Calculated properties

compound; symmetry; system; theory; result; experiment
ordered Ga₀.₂₅Al₀.₇₅N; #8; -1.5% biaxial strain in the (001) plane, other dimensions held; optB86b-vdW; calculated energy band gap 3.81 eV; Ga0.25Al0.75N (alloy, P63mc): band gap = 5.2 eV (film, doped, 295 K, photoluminescence)
W₂GaP; #99; -; HSE06; lowest zone-centre optic mode frequency (negative when imaginary) 130.4 cm⁻¹; -